First-principles data

In experiments on K (Im-3m), the shear modulus is 1.3 GPa (bcc), the Young's modulus is 3.53 GPa (bcc, 90 K), the C11 is 3.7 GPa (300 K) and the C12 is 3.15 GPa (single crystal). At the PW91 level, K (Im-3m) shows a mean density of states in a window of roughly ±0.2 eV centred on EF of 0.752 states/eV per atom, an average Fermi velocity of 8.241 10⁵ m/s, a G_VRH of 1.24 GPa, an E_VRH of 3.33 GPa, a second-order elastic constant C11 of 4.03 GPa and a second-order elastic constant C12 of 3.36 GPa. At the DFT-PBE level, cubic TiMo (#221) shows a mean density of states in a window of roughly ±0.2 eV centred on EF of 1.752 states/eV per atom, an average Fermi velocity of 4.217 10⁵ m/s and an energy relative to the Cmme phase of -23.27 meV/atom. According to DFT-PBE, rhombohedral AlB4P5 (#160) has a mean density of states in a window of roughly ±0.2 eV centred on EF of 0.111 states/eV per atom. According to optB88-vdW, tetragonal ZrTaCN (#123) has a mean density of states in a window of roughly ±0.2 eV centred on EF of 0.337 states/eV per atom and an average Fermi velocity of 8.550 10⁵ m/s.